Computed values

Within PBEsol, Be2SSe [I-42d] is found to have a mean atomic volume of 15.6 Å3/atom. CuHg2InSe4 [I-4] (+1% (001) biaxial strain) was studied in PBEsol, where its mean atomic volume equals 26.5 Å3/atom. Mg3Hg2ZnTe6 [P3m1] was studied in PBEsol, where its mean atomic volume equals 32.8 Å3/atom. Within HSE06, LuScBiTe [P1] is found to have a mean atomic volume of 27.4 Å3/atom. ordered Hg0.5Zn0.5Se [I-42d] was studied in r²SCAN+SOC, where its mean atomic volume equals 25.7 Å3/atom. Within PET-OMat-S (machine-learned potential), BeMgZn2Te4 [P-42m] is found to have a mean atomic volume of 28.9 Å3/atom. Within r²SCAN-L, HgBeZn2S2Se2 [P2] is found to have a mean atomic volume of 21.3 Å3/atom. Within HSE06, Co3NiSi2 [P-4m2] is found to have a mean atomic volume of 11.7 Å3/atom. In7N2P4As [R3m] was studied in PBEsol, where its mean atomic volume equals 22.8 Å3/atom. Within PBEsol, zirconium digermanide [P6_222] is found to have a mean atomic volume of 17.7 Å3/atom. Experiment gives ZrGe2 (Cmcm) a volume of 17.78 Å³/atom (diffraction). CaMgS2O8 [P-3m1] was studied in MS-B86bl, where its mean atomic volume equals 13.0 Å3/atom. Within r2SCAN, LiCdPTe4 [I-4] is found to have a mean atomic volume of 34.2 Å3/atom. Within vdW-DF-C09, SrLaIr4Ge4 [Cmmm] is found to have a mean atomic volume of 18.6 Å3/atom. Within r2SCAN, RhIn2 [I4/mcm] (remark: doubtful: the cell's symmetry or starting geometry may have kept it from a lower structure) is found to have a mean atomic volume of 20.2 Å3/atom. LaBi2O4Br [P4/mmm] (+0.8% uniaxial strain along [100]) was studied in r²SCAN+D3(BJ)-ATM, where its mean atomic volume equals 18.4 Å3/atom. Ti2Pd [Fmmm] was studied in PET-OMat-S (machine-learned potential), where its mean atomic volume equals 16.2 Å3/atom. When Ti2Pd (I4/mmm) is measured, the volume is 16.00 Å³/atom (diffraction). Within rSCAN, Y3AgAl5 [P-62m] is found to have a mean atomic volume of 20.9 Å3/atom. Within HISS, Al3Ga2Sb2As3 [Cm] (+1% (001) biaxial strain) is found to have a mean atomic volume of 25.2 Å3/atom. TaRu3Ge2 [P4/mmm] was studied in PBEsol, where its mean atomic volume equals 14.1 Å3/atom. Within rigid-ion Morse (force field), SrCaSc4O8 [F-43m] is found to have a mean atomic volume of 14.0 Å3/atom. ordered Ba0.25Sr0.75O [Cmmm] was studied in rev-vdW-DF2, where its mean atomic volume equals 18.2 Å3/atom. Within HSEsol, CaAlSiN3 [P21] is found to have a mean atomic volume of 11.5 Å3/atom. Mo2PtCo [Pmm2] was studied in HSE06, where its mean atomic volume equals 13.8 Å3/atom. Within MACE-MPA-0+D3(BJ) (machine-learned potential), BiSbTe2Br2 [Pm] is found to have a mean atomic volume of 34.6 Å3/atom. alpha-Bi2SeO5 (+1.6% (100) biaxial strain) was studied in rVV10, where its mean atomic volume equals 16.7 Å3/atom. Experiment gives unstrained Bi2SeO5 (Aem2) a volume of 15.91 Å³/atom (293 K, diffraction). Within MACE-MPA-0 (machine-learned potential), CsRbNa2ZrTiO6 [Amm2] is found to have a mean atomic volume of 17.2 Å3/atom. Within HSE06, Ag2Te2S [C2/m] is found to have a mean atomic volume of 27.6 Å3/atom. Within MACE-MPA-0 (machine-learned potential), silver indium diselenide [P3m1] is found to have a mean atomic volume of 29.3 Å3/atom. Experiment gives AgInSe2 (I-42d) a volume of 27.00 Å³/atom (diffraction). Within HISS, PtZnGe4N4 [P4_2/mcm] is found to have a mean atomic volume of 31.2 Å3/atom. Within r2SCAN, ThCr2Si2-type LaCo2P2 [I4/mmm] (at 2 GPa) is found to have a mean atomic volume of 15.7 Å3/atom. Hf4SbAs3Bi4 [I4mm] was studied in PET-OMat-S (machine-learned potential), where its mean atomic volume equals 24.8 Å3/atom. Within HISS, TiTaGaC [P-3m1] (+1.5% (0001) biaxial strain) is found to have a mean atomic volume of 13.9 Å3/atom.